{"compound": "ZrTe2", "space_group": "P21/m", "method": "PET-OMAD-S (machine-learned potential)", "volume [Å³ per atom]": 27.6}
{"compound": "BiNbO4", "space_group": "Cmc21", "system": "+0.75% uniaxial strain along [010]", "method": "r2SCAN meta-GGA", "remark": "without LO-TO splitting", "top zone-centre optical mode [cm⁻¹]": 878, "experimental value": "unstrained BiNbO4 (Pnna): highest zone-centre phonon = 894 cm⁻¹ (powder, Raman scattering at room temperature)"}